How well do first-principles methods describe rock-salt YAs?

### Formation energy
| source | value | notes |
|---|---|---|
| expt. | -324 kJ/mol, or -1.68 eV/atom | formation enthalpy, 298 K, thermochemical tables |
| LDA | -1.661 eV/atom | calculated |
| PBEsol | -1.594 eV/atom | calculated |
| HSE06 | -1.772 eV/atom | calculated |
| PET-OMat-S (machine-learned potential) | -1.559 eV/atom | calculated |
| r2SCAN+rVV10 | -1.831 eV/atom | calculated |
| revTPSS | -1.681 eV/atom | calculated |
| PBE | -1.57 eV/atom | calculated |
| SevenNet-l3i5 (machine-learned potential) | -1.56 eV/atom | calculated |
| AM05 | -1.617 eV/atom | calculated |
| r2SCAN | -1.816 eV/atom | calculated |
| MACE-MPA-0 (machine-learned potential) | -1.557 eV/atom | calculated |
| the RPA on formation and cohesion (on r2SCAN's orbitals) | -1.73 eV/atom | calculated |

### Lattice constant a
| source | value | notes |
|---|---|---|
| expt. | 5.786 Å | NaCl type |
| PBE | 5.826 Å | calculated |
| r2SCAN | 5.825 Å | calculated |
| PBEsol | 5.749 Å | calculated |

### Cohesive energy
| source | value | notes |
|---|---|---|
| expt. | 1043 kJ/mol, or 5.405 eV per atom | heats of formation |
| the RPA on formation and cohesion (on r2SCAN's orbitals) | 5.27 eV/atom | calculated |
| r2SCAN | 5.31 eV/atom | calculated |
| r2SCAN+rVV10 | 5.53 eV/atom | calculated |
| PBE | 5.15 eV/atom | calculated |

### Volume
| source | value | notes |
|---|---|---|
| expt. | 24.21 Å³/atom | diffraction |
| HSE06 | 24.53 Å³/atom | calculated |
| HSE12 | 24.51 Å³/atom | calculated |
| optB86b-vdW | 24.27 Å³/atom | calculated |
| PET-OMAD-S (machine-learned potential) | 23.76 Å³/atom | calculated |
| WC | 23.81 Å³/atom | calculated |
| SevenNet-0 (machine-learned potential) | 24.95 Å³/atom | calculated |
| PBE | 24.72 Å³/atom | calculated |
| revTPSS | 24.32 Å³/atom | calculated |
| r2SCAN | 24.7 Å³/atom | calculated |
| LDA | 23.11 Å³/atom | calculated |
| MS-PBEl | 24.85 Å³/atom | calculated |
| RPBE | 25.28 Å³/atom | calculated |
| PBEsol | 23.75 Å³/atom | calculated |
| PET-MAD-S 1.6 (machine-learned potential) | 24.65 Å³/atom | calculated |

### Density
| source | value | notes |
|---|---|---|
| expt. | 5.59 g/cm³ | cubic |
| r2SCAN+rVV10 | 5.56 g/cm³ | calculated |
| r2SCAN | 5.51 g/cm³ | calculated |
| revTPSS | 5.59 g/cm³ | calculated |
| HSE06 | 5.53 g/cm³ | calculated |
| PBE | 5.502 g/cm³ | calculated |
| PBEsol | 5.727 g/cm³ | calculated |